DFT results

Q: What does PET-OMAD-S (machine-learned potential) give for ordered Sn0.5Si0.5C (space group P3m1)?
A: The formation enthalpy is 0.4 eV atom⁻¹.

Q: What does PBE give for MoMnO4 (space group P2/c) (remark: not the ground state; doubtful: it includes the strain energy of another functional's geometry)?
A: The formation enthalpy is -1.8 eV atom⁻¹.
When MoMnO4 (C2/m) is measured, the formation enthalpy is -290.7 kcal/mol (298 K).

Q: What does PBEsol give for Ni3CoSi2 (space group P21/m)?
A: The formation enthalpy is -0.6 eV atom⁻¹.

Q: What does PBE give for AlLuGa2O6 (space group R3) (remark: doubtful: it includes the strain energy of another functional's geometry)?
A: The formation enthalpy is -2.5 eV atom⁻¹.

Task: estimate the PBE+D3(BJ) result for In3Sb2P (space group I-4m2).
Answer: formation enthalpy 0.0 eV atom⁻¹

Task: estimate the r²SCAN result for Ga6As2PSb3 (space group P31m).
Answer: formation enthalpy -0.3 eV atom⁻¹

Q: What does PET-OMAD-S (machine-learned potential) give for PbAu2Ca2 (space group P4/mbm)?
A: The formation enthalpy is -0.7 eV atom⁻¹.

Task: estimate the r²SCAN result for Al3Ga2InP6 (space group P31m) (remark: doubtful: it includes the strain energy of another functional's geometry).
Answer: formation enthalpy -0.6 eV atom⁻¹

Q: What does r²SCAN give for NbTaC (space group P31m)?
A: The formation enthalpy is -0.6 eV atom⁻¹.

Q: What does PET-OMAD-S+D3(BJ) (machine-learned potential) give for CsI3 (space group Pnma)?
A: The formation enthalpy is -1.2 eV atom⁻¹.
Experiment gives CsI3 (Pnma) a formation enthalpy of -361.9 kJ/mol (298.15 K, National Bureau of Standards evaluation of measurements).

Q: What does PBE give for SnHf2SiO8 (space group I-4m2)?
A: The formation enthalpy is -2.7 eV atom⁻¹.

Q: What does LDA give for SnTiO4 (space group I-4m2)?
A: The formation enthalpy is -2.7 eV atom⁻¹.

Q: What does PBEsol give for Sn4Cu (space group Ccce)?
A: The formation enthalpy is 0.0 eV atom⁻¹.

Q: What does PBE+D3 give for hexagonal ZnS (remark: doubtful: it includes the strain energy of another functional's geometry)?
A: The formation enthalpy is -0.9 eV atom⁻¹.
Measurements on ZnS (phase not stated) find a formation enthalpy of -206 kJ/mol (298 K).

Task: estimate the PET-MAD-S 1.6 (machine-learned potential) result for MoSeTe (space group Pm) (remark: doubtful: it includes the strain energy of another functional's geometry).
Answer: formation enthalpy -0.4 eV atom⁻¹

Q: What does PET-OMat-S (machine-learned potential) give for Al3CuLa (space group I4mm)?
A: The formation enthalpy is -0.5 eV atom⁻¹.